Q: What does EAM (force field) give for Fe2Co (space group Cmmm)?
A: The lowest q = 0 optical phonon frequency ν_opt (minus sign if imaginary) is 81.80 cm⁻¹.

Q: What does r²SCAN give for Al4GaP3Se3 (space group Pmm2)?
A: The harmonic average of the effective mass of holes over crystal directions is 0.834 m_e, the highest zone-center phonon frequency of the computed cell is 458.2 cm⁻¹ and the ΔH_mix relative to Ga5P3Se3 (Pmm2) and Al5P3Se3 (Pmm2) is -9.847 meV/atom.

Q: What does PET-OMat-S (machine-learned potential) give for W3VSi4 (space group Pmmm) (remark: without LO-TO splitting)?
A: The highest optical phonon frequency at Γ is 400 cm⁻¹.

Q: What does r²SCAN give for Ni2As2O7 (space group C2/m) (at 15 GPa)?
A: The lowest q = 0 optical phonon frequency ν_opt (minus sign if imaginary) is -140.5 cm⁻¹.

Q: What does PET-OMat-S (machine-learned potential) give for Hf3Rh (space group Fm-3m)?
A: The longitudinal sound speed in the polycrystalline material is 3.372 km s⁻¹, the vt (polycrystal) is 1.342 km s⁻¹ and the elastic Debye temperature θD is 168.8 K.

Task: estimate the rMS-RPBEl result for aluminium monoxycarbide (Al2CO) (space group I-42d).
Answer: electron band mass 0.37 m_e

As measured, unstrained SnS2 (P-3m1) has a highest zone-centre phonon of 339 cm⁻¹ (single crystal, room-temperature far-infrared reflectivity).
Q: What does vdW-DF2 give for SnS2 (space group Pnnm) (on the lattice of PbS2) (remark: without LO-TO splitting)?
A: The highest optical phonon frequency at Γ is 403 cm⁻¹.

Q: What does r²SCAN+SOC give for Rb2SnZn2Te4 (space group C2/m)?
A: The atomic volume is 34.6 Å³/atom.

Task: estimate the PBEsol result for LaLuZrGa2 (space group I-4m2) (at 4 GPa).
Answer: density of states within about 0.2 eV of the Fermi energy 0.991 states/eV per atom

Q: What does r²SCAN give for ZnCd2SSe2 (space group P3m1)?
A: The lowest q = 0 optical phonon frequency ν_opt (minus sign if imaginary) is -67.20 cm⁻¹.

Q: What does PET-OMAD-S (machine-learned potential) give for carbon (C) (space group Fd-3m) (+2.25% shear, axes [001] and [110])?
A: The lowest q = 0 optical phonon frequency ν_opt (minus sign if imaginary) is 1247 cm⁻¹.

Q: What does vdW-DF-cx give for Ga5PAsSb3 (space group R3m) (remark: doubtful: it includes the strain energy of another functional's geometry)?
A: The E_f is -0.16 eV atom⁻¹.

Task: estimate the r²SCAN result for CaZrCo2 (space group P4/mmm) (remark: without LO-TO splitting).
Answer: highest optical phonon frequency at Γ 230 cm⁻¹

Task: estimate the mBEEF result for half-Heusler TiIrAs (space group F-43m) (under 4 GPa).
Answer: atomic volume 16.4 Å³/atom

Task: estimate the LDA result for iron diantimonide (FeSb2) (space group I4/mcm).
Answer: density of states within about 0.2 eV of the Fermi energy 0.833 states/eV per atom, degree of spin polarisation around EF -42.09 % and maximum site-projected spin moment 2.329 μ_B

Q: What does r²SCAN+rVV10 give for ScNiMg (space group P-62m)?
A: The density of states within about 0.2 eV of the Fermi energy is 0.818 states/eV per atom.